Computed values

DFT (PBEsol) predicts that a neutral K vacancy in KCaCO3F (P-6m2) (28-atom cell) (remark: doubtful: the moment doesn't fit the electron count, so bands are partly filled on this k-mesh) has a cell spin magnetic moment of 0.778 μB and a highest spin moment of any atom of 0.063 μB. DFT (PBEsol) predicts that the (100) surface plane of tin antimonide (SnSb) (I-4m2, no. 119) (t_film = 11.9 Å) has an E_surf of 0.34 J/m². PBE+D3(BJ) gives CdZnS2 (P3m1) (remark: doubtful: it includes the strain energy of another functional's geometry) an E_form of -0.73 eV/atom. DFT (PBEsol) gives an indium-on-manganese substitution in a sheet of MnNiCl4 (25% In-doped) a thickness excluding van der Waals radii of 2.787 Å, an average distance from the impurity site to the 6 nearest atoms of 2.519 Å and a change in the in-plane area per atom of 1.408 %. DFT (PBEsol) gives a neutral vacant titanium site in HfTiN (Cmmm, no. 65) (supercell size: 24 atoms) an average outward displacement of the defect's nearest neighbors of 0.030 Å and a greatest distance moved by any host atom of 0.132 Å. In the lab, Ni0.5Mn0.5Al (alloy, Pm-3m) shows a saturation moment per atom of 0.385 μB (4 K, vibrating sample magnetometry). DFT (PBE) gives MnNiAl2 (P4/mmm, no. 123) a magnetization M of 0.50 Bohr magnetons per atom. DFT (PBEsol) predicts that a neutral vacant iodine site in CdHgPI (Pmm2, no. 25) (supercell size: 32 atoms) has a calculated widest band gap in the vicinity of the Fermi level of 0.895 eV and a calculated highest occupied to lowest unoccupied eigenvalue gap of 0.000 eV. PET-OMAD-S (machine-learned potential) gives the (100) PdAuCu2Sn2 surface (I4mm, no. 107) (t_film = 6.0 Å) an E_surf of 1.03 J/m². PET-OMAD-S (machine-learned potential) predicts that the (110) IrRh surface (Pmmm, no. 47) (t_film = 6.7 Å) has an E_surf of 2.35 J/m². DFT (PBEsol) gives LaIn3 (Pm-3m, no. 221) a volume per atom of 26.0 A^3/atom. DFT (PBEsol) gives Rb3BrI2 (P4/mmm, no. 123) a volume per atom of 38.9 A^3/atom. DFT (PBE) gives a neutral oxygen interstitial in tungsten monoboride (WB) (C2/c, no. 15) (W-rich case, periodic cell with 32 atoms) a defect formation enthalpy ΔH_f of 2.33 eV. DFT (PBE) gives ordered Ta0.5Nb0.5As0.5P0.5 (Imm2, no. 44) (remark: doubtful) a mean Fermi velocity ⟨v_F⟩ of 3.225 10⁵ m/s. r2SCAN meta-GGA gives Pd3Pt2NiSiGe2 (Pm, no. 6) an average nearest-neighbor distance around Ge (CN = 9) of 2.578 Å and an average nearest-neighbor distance around Si (CN = 9) of 2.530 Å. When bulk RuSi (P213) is measured, the band gap is 0.26 eV (electrical transport). DFT-LDA gives the (110) B2 ruthenium monosilicide surface (t_film = 16.6 Å) a calculated E_gap of 0.00 eV. HSE06@PBE predicts that the (010) ordered In0.5Ga0.5P0.5As0.5 surface (Cm, no. 8) (t_film = 8.3 Å) has a calculated smallest valence-to-conduction band gap at the same k-point of 1.749 eV.